When Au3Cd in Pm-3m is calculated with PET-OMAD-S (machine-learned potential), the volume per atom is 17.5 Å^3/atom. When Au3Cd (P4/mmm) is measured, the volume is 17.46 Å³/atom (diffraction).

When Cu₃V₂Sb₄ (copper vanadium antimonide) in P6₃/mmc, no. 194 (-2.25% uniaxial strain along [1-100]) is calculated with PBEsol, the volume per atom is 17.8 Å^3/atom.